Computed values

Formula & Symmetry & Case & Functional & Remark & Result & observed \\
\hline
ZnGePAs & R3m & - & PET-OMat-S (machine-learned potential) & - & volume 22.2 Å³/atom & - \\
Ru2Al3 & I4/mmm & -1.5% biaxial strain in the (110) plane & HSE06 & - & calculated band gap 0.00 eV & - \\
monoclinic Ba2Cu2STeSe & Cm, No. 8 & - & PET-OMAD-S (machine-learned potential) & - & volume 25.1 Å³/atom & - \\
TiV6Ga & Amm2 & - & rMS-RPBEl & - & density of states within about 0.2 eV of the Fermi level 1.214 states/eV per atom & - \\
Ti$_{2}$CO & P$\bar{3}$m1, trigonal & - & HSE06 & doubtful: it includes the strain energy of another functional's geometry & energy of formation -1.73 eV/atom & - \\
NaCa$_{2}$InBr$_{6}$ & R3, rhombohedral & - & LDA & doubtful: it includes the strain energy of another functional's geometry & energy of formation -1.90 eV/atom & - \\
AgAl$_{7}$ & Cmmm, orthorhombic & - & PET-OMAD-S (machine-learned potential) & without LO-TO splitting & top optical phonon 312 cm-1 & - \\
wurtzite CdSe & - & - & PBEsol & - & mean lattice thermal conductivity at 300 K 7.863 W/(m K); lattice thermal conductivity across the c axis at 300 K 7.634 W/(m K); lattice thermal conductivity along the c axis at 300 K 8.321 W/(m K); mean lattice thermal conductivity at 300 K with a single isotope of each element 8.075 W/(m K) & thermal conductivity = 0.09 W/(cm K), or 9 W/(m K) (wurtzite, 300 K), thermal conductivity = 6.2 W/(m K) (hexagonal, point group 6mm, single crystal, in the basal plane, 293 K), thermal conductivity = 6.9 W/(m K) (hexagonal, point group 6mm, single crystal, along c, 293 K) \\
ZnIn4P4S & R3m & - & LDA & - & mean electron mass 0.05 m_e & - \\
ZnCdHg$_{2}$SeS$_{2}$Te & Pm, monoclinic & - & r2SCAN & - & mean distance from Cd to its 4 nearest neighbours 2.633 Å; mean distance from Zn to its 4 nearest neighbours 2.504 Å & - \\
Cs$_{2}$RbSbF$_{6}$ & Fm$\bar{3}$m, cubic & - & SOGGA & - & calculated band gap 3.83 eV & - \\
CoNi$_{3}$Cu$_{2}$Sn$_{2}$ & Fmmm, orthorhombic & - & PBEsol & - & energy of formation -0.11 eV/atom & - \\
Ti$_{3}$NbAl$_{4}$ & C2, monoclinic & - & PBEsol & doubtful & electron-phonon coupling constant λ 0.539; electrons' mean free path at 300 K 1.804 nm & - \\
ZrPd$_{6}$Sb & P4/mmm, tetragonal & - & HSE06 & - & calculated band gap 0.00 eV & - \\
Hf$_{2}$TiN$_{2}$ & R$\bar{3}$m, rhombohedral & shear strain of +2.25% between the [0001] and [1$\bar{1}$00] directions & PBEsol & - & lowest optical phonon at the zone centre (negative if imaginary) 73.68 cm⁻¹ & - \\
BiIn$_{3}$Se$_{6}$ & Pm, monoclinic & - & PET-OMat-S+D3(BJ) (machine-learned potential) & - & energy of formation -0.48 eV/atom & - \\
ScAl5N6 & P3m1 & +1.5% biaxial strain in the (0001) plane & r2SCAN & - & lowest optical phonon at the zone centre (negative if imaginary) 95.72 cm⁻¹; mean lattice thermal conductivity at 300 K 93.56 W/(m K); lattice thermal conductivity across the c axis at 300 K 121.3 W/(m K); mean lattice thermal conductivity at 300 K with a single isotope of each element 93.63 W/(m K) & - \\
Fe$_{2}$Ni$_{3}$Au & P4/mmm, tetragonal & - & PBEsol & - & lowest optical phonon at the zone centre (negative if imaginary) 73.99 cm⁻¹ & - \\
Zn$_{2}$Sb$_{2}$O$_{7}$ & C2/c, monoclinic & - & r2SCAN & without LO-TO splitting & top optical phonon 930 cm-1 & - \\
WTaAl$_{10}$ & P312, trigonal & - & EAM (force field) & - & shear modulus (Hill average) 18.95 GPa; Young's modulus (Hill average) 52.13 GPa; elastic constant C11 109.6 GPa; elastic constant C12 70.93 GPa; elastic constant C13 41.20 GPa; elastic constant C33 106.4 GPa & - \\
2H-NbS$_{2}$ & - & biaxially strained by +2.4% in the (0001) plane, cell otherwise fixed & GFN1-xTB (tight binding) & doubtful: it relaxed to a cell whose proportions differ from the given one's by over 8% & density of states within about 0.2 eV of the Fermi level 1.532 states/eV per atom; energy relative to the unstrained cell 9.501 meV/atom; mean in-plane stress, positive in tension 3.345 GPa & - \\
Ga$_{4}$PAs$_{2}$Sb & P$\bar{4}$2m, tetragonal & - & r2SCAN & - & lattice constant a 5.734 Å; lattice constant c 5.726 Å; density 5.128 g/cm³; mean distance to the nearest neighbour 2.447 Å & - \\
Sn$_{2}$GeSi & C2, monoclinic & [100] axis strained uniaxially by -1.2% & r2SCAN & without LO-TO splitting & top optical phonon 438 cm-1 & - \\
ZrTiPt$_{2}$Si$_{2}$ & P$\bar{4}$m2, tetragonal & - & PET-OMAD-S (machine-learned potential) & without LO-TO splitting & top optical phonon 355 cm-1 & - \\
PbCdSn$_{2}$Te$_{2}$Se$_{2}$ & Pmmm, orthorhombic & - & r2SCAN+rVV10 & - & energy of formation -0.41 eV/atom & - \\
Sc$_{6}$Al$_{2}$CO & Fm$\bar{3}$m, cubic & - & HSE06 & - & Poisson's ratio (Hill average) 0.181; longitudinal speed of sound in a polycrystal 8.172 km/s; transverse speed of sound in a polycrystal 5.101 km/s; elastic Debye temperature 645.9 K & - \\
SnSi$_{3}$ & R$\bar{3}$m, rhombohedral & in the GeSi$_{3}$ lattice & r2SCAN & - & density of states within about 0.2 eV of the Fermi level 0.049 states/eV per atom & - \\
InN & F-43m & -1% uniaxial strain along [110] & PBEsol on HSE06 bands+SOC & doubtful & hole mobility at 300 K (mean over directions) 129.8 cm²/(V s); hole mobility at 300 K (along the stress) 225.6 cm²/(V s); hole mobility at 300 K (across the stress, on average) 81.88 cm²/(V s) & unstrained InN (wurtzite, P63mc): hole mobility = 30 cm²/(V s) (300 K) \\
CuBiW$_{2}$O$_{8}$ & P1, triclinic & - & vdW-DF-C09 & - & energy of formation -1.92 eV/atom & - \\
In$_{2}$Si$_{2}$O$_{7}$ & P2$_{1}$/c, monoclinic & - & AM05 & doubtful: it includes the strain energy of another functional's geometry & energy of formation -2.25 eV/atom & - \\
ZrSiO$_{4}$ & P4/nbm, tetragonal & - & PBEsol & without LO-TO splitting & top optical phonon 887 cm-1 & ZrSiO4 (zircon, tetragonal, I41/amd): highest zone-centre phonon = 1008 cm⁻¹ (Raman spectroscopy) \\
Mg$_{3}$ZnO$_{4}$ & Pmmm, orthorhombic & [010] axis strained uniaxially by -2% & DD-RSH-CAM & - & calculated band gap 6.73 eV & - \\